Simulation summary

DFT (r2SCAN) gives SnGeSi (P3m1) (uniaxially strained by -1% along [11-20]) a mean atomic volume of 26 Å^3/atom.
PET-OMat-S (machine-learned potential) gives BaMnPb2 (I4/mmm) a softest optical mode frequency at q = 0 (negative if unstable) of 16.10 cm⁻¹.
DFT (PBE) predicts that TiSnS4 (Cmmm) has an electronic density of states near the Fermi level (within about 0.2 eV) of 0.174 states/eV per atom.
DFT (PBEsol) predicts that Cu2InAlO4 (Imm2) has a mean atomic volume of 12 Å^3/atom.
DFT (PBEsol) gives Nb3Zr2N5 (R-3m) an electronic density of states near the Fermi level (within about 0.2 eV) of 0.433 states/eV per atom.
DFT (PBEsol) predicts that MgAuF3 (Pm-3m) has a mean atomic volume of 12 Å^3/atom.
DFT (LDA) gives BaCa2Sb2 (P-3m1) a mean atomic volume of 37 Å^3/atom.
Measurements on FeCl2 (R-3m) find a volume of 21.91 Å³/atom (diffraction). SevenNet-0 (machine-learned potential) predicts that FeCl2 (Pnn2) (remark: doubtful: it relaxed to a cell whose proportions differ from the given one's by over 8%) has a mean atomic volume of 21 Å^3/atom.
DFT (PBEsol) predicts that ZrS2 (P21/c) (+1.5% uniaxial strain along [001]) has an average electron effective mass of 0.54 m_0.
Stillinger-Weber (force field) gives ordered ZnS0.5Se0.5 (P-4m2) (+0.5% isotropic strain within the (001) plane) a mean atomic volume of 22 Å^3/atom.
TPSS predicts that HfTeF2 (P4/mmm) has a K0 of 84 GPa.
SevenNet-l3i5 (machine-learned potential) gives ordered In1.5Ga0.5O3 (R-3) a mean atomic volume of 12 Å^3/atom.
HSE06@PBE gives NaBaHfBiO6 (F-43m) (uniaxially strained by -2.25% along [110]) a calculated smallest direct gap of 3.324 eV.
mBJ gives HfTi2SiO8 (C2/m) (+2% isotropic strain within the (001) plane) a calculated band gap Eg of 2.8 eV.
hybrid DFT (HSE06) predicts that Al8Te2Se5S (Pm) (on the lattice of Ga8Te2Se5S) has a calculated smallest direct gap of 1.423 eV.
DFT (PBE) gives CsAu3AsCl (P3m1) an elastic constant C44 of -1.15 GPa.
PBE+D3(BJ) predicts that MoTiS4 (P-3m1) has a mean atomic volume of 18 Å^3/atom.
DFT (LDA) gives TaW2SnSe8 (Pmm2) an electronic density of states near the Fermi level (within about 0.4 eV) of 0.445 states/eV per atom.
DFT (r2SCAN) predicts that ordered PbS0.25Se0.75 (P4/mmm) has a lattice constant a of 4.332 angstrom, a c-axis lattice parameter of 12.28 angstrom, a mass per unit volume of 7.911 g/cm³ and an average nearest-neighbour interatomic distance of 3.038 angstrom.
DFT (PBEsol) gives LiAlCo4Se8 (F-43m) (remark: doubtful: the gap is so narrow that the bands may be inverted) a directional harmonic mean hole mass ⟨1/mh*⟩⁻¹ of 1.900 m_0.
DFT (PBE) predicts that GeSiO4 (P-3m1) (at 2 GPa) has a calculated smallest direct gap of 3.827 eV.
DFT (PBEsol) gives Hg2Zn5S6Te (R3m) (+1% isotropic strain within the (0001) plane) a strain component in the direction normal to (0001) of -0.756 %.
MEAM (force field) predicts that dhcp Al (under 6 GPa) (remark: without LO-TO splitting) has a highest-frequency Γ mode without LO–TO splitting of 353 cm⁻¹.
As measured, unstrained BaZrO3 (cubic perovskite, Pm-3m) has a smallest direct gap of 4.86 eV (UV-visible transmittance). hybrid DFT (HSE06) gives BaZrO3 (Pm-3m) (on the lattice of BaMoO3) a calculated smallest direct gap of 5.089 eV.
PET-OMat-S (machine-learned potential) predicts that Au3Cu3Sn2 (Amm2) has a ΔHf of 0.0 eV per atom.
revPBE predicts that Mg4SnGe (P4/mmm) has a G_Hill of 30.41 GPa, a Hill-averaged Young's modulus of 73.85 GPa, an elastic constant C11 of 80.33 GPa, an elastic constant C12 of 23.68 GPa, an elastic constant C13 of 24.32 GPa and an elastic constant C33 of 82.24 GPa.
DFT (LDA) gives an isolated sheet of CrSbS3 (both in-plane lattice constants changed by +2.4%) (remark: doubtful) a work function of 5.2 eV.
PBE+D3(BJ) predicts that TaCl5 (P2_1/c) (remark: without LO-TO splitting) has a highest-frequency Γ mode without LO–TO splitting of 410 cm⁻¹.
In the lab, Ge (Fd-3m) shows a volume of 22.63 Å³/atom (diffraction). rSCAN gives 4H-Ge a mean atomic volume of 23 Å^3/atom.
hybrid DFT (HSE06) gives an isolated sheet of ordered W0.5Mo0.5S2 (both in-plane lattice constants changed by +1%) a valence band maximum below the vacuum level of 6.3 eV.
DFT (PBEsol) gives CrNiSe2 (P-3m1) a mean atomic volume of 16 Å^3/atom.
DFT (PBEsol) gives Al8C3Si3 (Cm) (under biaxial strain of +3% in the (001) plane, other dimensions fixed) (remark: doubtful) a strain energy per atom of 16.62 meV atom⁻¹.